DFT results

r2SCAN predicts that monoclinic OsFeTe₄ (space group P2/m) has a formation energy per atom of -0.10 eV/atom.

r2SCAN gives tetragonal Al₆MoTi (space group P4/mmm) a theoretical density of 4.19 g/cm3, a formation energy ΔEcp relative to the most competing phases of -1 meV per atom, an E_coh per atom of 4.38 eV/atom and a D(EF) of 0.22 per eV per atom.

r²SCAN+U gives monoclinic VNiLiF₇ (space group C2) a formation energy per atom of -2.84 eV/atom.

Measurements on PtY (Pnma) find a formation enthalpy of -208 kJ/mol (powder, direct synthesis calorimetry at 1473 K). PBEsol predicts that FeB-type PtY (space group Pnma) has a formation energy per atom of -1.23 eV/atom.

When BN (phase not stated) is measured, the band gap is 6.0 eV. DD-r²SCANH gives w-BN (space group P63mc) a calculated Eg of 7.44 eV.

PBE gives hexagonal WTaGdB₆ (space group P6mm) a total magnetic moment per atom of 0.76 μ_B/atom.

PBE gives Ba2Lu2O4Te (space group P-1) a formation energy per atom of -2.89 eV/atom.

r²SCAN+U gives FeScSi2O7 (space group C2) a largest site-resolved magnetic moment of 4.06 μ_B, a saturation magnetization of 0.00 T and an energetic preference for ferromagnetism over the lowest-lying alternative ordering of -7 meV per magnetic atom.